At the r2SCAN level, tetragonal Hg1 Li2 Sn1 Te4 (space group I-42m, No. 121) shows a ρ$_{calc}$ of 5.306 g/cc, a mean NN distance of 2.758 Å, an a of 6.404 Å and an avg. NN distance at the Li site (4 neighbors) of 2.738 Å. At the LDA level, Mg4Ga2AsPN8 (space group Pm) shows an electron effective mass m* of 0.28 mₑ. According to r²SCAN+rVV10, Fe$_7$Ga (space group I4/mmm, tetragonal) (-1.5% equibiaxial strain in (110)) has a volume of 11.7 Å³/atom. According to PET-OMAD-S (machine-learned potential), Ir3RhIn4 (space group Im-3m) has a volume of 16.5 Å³/atom. According to r2SCAN, HfZr$_2$Au (space group P4/mmm, tetragonal) (remark: without LO-TO splitting) has a highest phonon wavenumber at q = 0 (without LO–TO splitting) of 172 1/cm. According to r2SCAN, Ti$_2$RuZn (space group P4/mmm, tetragonal) (-1% axial strain in the [001] direction) has an a of 3.097 Å, a unit-cell edge length c of 6.156 Å, a ρ$_{calc}$ of 7.373 g/cc, a mean NN distance of 2.665 Å, a smallest first-neighbour distance of zinc of 2.702 Å and a largest Zn–ligand distance in the first coordination shell of 2.702 Å. According to HISS, L21 ScCo$_2$Sn (remark: doubtful) has a volume of 16.4 Å³/atom. As measured, it has a volume of 14.81 Å³/atom (diffraction). At the HSE06 level, pyrite-type magnesium peroxide shows a calculated electronic band gap of 6.35 eV. Experiment gives MgO2 (Pa-3) an optical gap of 4.41 eV (nanostructure, UV-Vis absorption). At the HSEsol level, half-Heusler LuPdBi (space group F$\bar{4}$3m, cubic) (remark: without LO-TO splitting) shows a highest phonon wavenumber at q = 0 (without LO–TO splitting) of 150 1/cm. According to LDA, Sr$_2$OI$_2$ (space group Ibam, orthorhombic) (remark: doubtful: it includes the strain energy of another functional's geometry) has an E$_f$ of -2.51 eV/atom. According to WC, Nb$_2$GaP (space group R$\bar{3}$m, rhombohedral) has a near-Fermi-level density of states (DOS, window half-width ≈ 0.2 eV) of 0.597 states/eV per atom and an average band velocity magnitude at E$_F$ of 4.111 10⁵ m/s. At the r2SCAN level, Mg$_3$Y$_2$Hf (space group P4/mmm, tetragonal) shows a lowest zone-center optical phonon frequency (negative if imaginary) of 78.03 1/cm.